Computed values

PBE predicts that Sr2CuAsO6 in Fm-3m has a DOS within ~0.4 eV of EF of 0.550 states/eV per atom.

LDA (VWN) gives the (11-20) surface of θ-TaN in P-6m2 (8.8 Å film) a computed band-gap energy of 0.0 eV. In the lab, bulk TaN (ε, hexagonal, P-62m) shows a band gap of 0 eV (a metal, no gap).

PBE predicts that TiTaNbC3 in P3m1 has a unit cell dimension a of 3.140 Å and a lattice parameter c of 7.663 Å.

PBE predicts that CrMo3FeCoB4 in Pm has a computed band-gap energy of 0.0 eV.

PBE gives Al_i (q = 0) in Mg14AlBi in P-6m2 (32-atom host supercell, chemical potentials taken from the elemental phases) (remark: doubtful) a formation energy E_f of 1.3 eV.

revPBE predicts that NaCl-type thallous iodide has an average volume per atom of 49 Å3/atom. In experiments on TlI (Pm-3m), the volume is 36.99 Å³/atom (diffraction).

rVV10 gives a (0001) slab of CoCu2 (thickness ≈ 13 Å, indexed as {111} in the underlying cubic cell, Au substituted for the outermost Cu) a magnetic moment of 0.5 μB/atom.

PET-MAD-S 1.6+D3(BJ) (machine-learned potential) predicts that a two-dimensional (2D) nanosheet of 2H-lead diiodide (2-layer-thick film) has a cleavage energy Ecl of 0.2 J m-2.

PBE gives a (10-10) slab of NiAs-type chromium(II) telluride (d_slab = 14.3 Å) a magnetic moment of 2.0 μB/atom.

PBEsol predicts that ScBC in P63/mmc has a DOS within ~0.2 eV of EF of 0.122 states/eV per atom.

PBE predicts that the (001) surface of anatase-type ZrO2 in I41/amd (13.3 Å film) (remark: doubtful: it includes the strain energy of another functional's geometry) has a surface energy per unit area of 1.1 J m-2. Measurements on ZrO2 (monoclinic, P21/c) find a mean surface energy of 1.9 J/m² (surface enthalpy, derived from experimental data).

PBEsol gives a (10-10) slab of niobium hemicarbide (thickness ≈ 11 Å, W substituted for the outermost Nb) a work function φ of 4.1 eV.

PBE+D3(BJ) predicts that Ge2AsP in Cm has an average layer spacing d_avg of 6.211 Å.

LDA gives a (010) slab of orthorhombic MnCoSi in Pnma (d_slab = 3.6 Å) a work function φ of 4.5 eV.

PBEsol predicts that a (100) slab of Co2NiAl in I4/mmm (d_slab = 3.5 Å) has a computed band-gap energy of 0.0 eV.

PBE predicts that a (010) slab of tantalum(V) oxide in Cmmm (d_slab = 13.1 Å) has a computed minimum direct band gap of 1.932 eV. Experiment gives bulk Ta2O5 (Amm2) a band gap of 4.0 eV (powder, diffuse reflectance).

r2SCAN gives a sheet of TiSe2 a conduction band minimum below the vacuum level of 5.6 eV.

PBEsol predicts that the (100) surface of Zn5S4Te in I-4m2 (5.9 Å film) (remark: doubtful: the cells may differ in a second way, such as a distortion that only some of them made, so their differences needn't come from the stated change) has a surface energy per unit area of 0.5 J m-2.

rigid-ion Morse (force field) gives alpha-quartz germanium oxide a bulk elastic modulus of 9 GPa. In experiments on it, the bulk modulus is 34.3 GPa (quartz structure, isothermal, no pressure derivative given, static compression).

PBE gives K4Na2Al2AsP3 in Cm an As–neighbour distance averaged over the 2 closest atoms of 2.564 Å and a P–neighbour distance averaged over the 2 closest atoms of 2.452 Å.

PBE+D3(BJ) predicts that a two-dimensional (2D) nanosheet of SnPtSSe3 in Pm (4-layer-thick film) (remark: doubtful) has a conduction band minimum below the vacuum level of 4.5 eV.

MACE-MPA-0 (machine-learned potential) predicts that Sb_i (q = 0) in GaAl4Sb5 in Imm2 (30-atom host supercell, chemical potentials taken from the elemental phases) has a formation energy E_f of 2.5 eV.

r2SCAN gives the (110) surface of chalcopyrite CuGaS2 in I-42d (5.6 Å film) a VBM depth below vacuum of 5.6 eV.

PBE+D3(BJ) gives a two-dimensional (2D) nanosheet of BiSbSe2Te in R-3m (3-layer-thick film) (remark: doubtful) a harmonic mean of the directional hole effective masses of 6.096 mₑ.

LDA predicts that V_Te (q = 0) in palladium ditelluride in Pa-3 (Te-rich environment, 24 atoms per supercell) (remark: doubtful: it includes the strain energy of another functional's geometry) has a formation energy E_f of 2.1 eV.

LDA gives GeSb2S2Te2 in R3m (remark: doubtful: the gap is so narrow that the bands may be inverted) an electron effective mass m* of 0.15 mₑ.

r2SCAN gives Ge2Si in Imma a computed largest Eg near the Fermi energy of 0.629 eV and a computed energy separation between the highest filled and lowest empty states of 0.629 eV.

PBE predicts that V_Se (q = 0) in Hg2ZnS2Se in P3m1 (24-atom host supercell, chemical potentials taken from the elemental phases) has a formation energy E_f of 1.3 eV.

PBE0@PBE gives a (010) slab of Sr2HfO4 in Pbam (d_slab = 5.2 Å) a conduction band minimum below the vacuum level of 1.0 eV.

PBE gives a (10-10) slab of In2AlP3 in P-3m1 (d_slab = 13.2 Å) a surface energy per unit area of 0.5 J m-2.

r2SCAN gives a (100) slab of digallium pentatelluride in I4/m (d_slab = 3.9 Å) an average nearest-neighbor distance ⟨dNN⟩ of 2.676 Å, a separation of the film's two opposite outermost atomic planes of 2.678 Å and a minimum nearest-neighbour distance of 2.603 Å.

r2SCAN gives Ba3SrTa2O9 in P-3m1 a formation energy per atom of -3.3 eV per atom.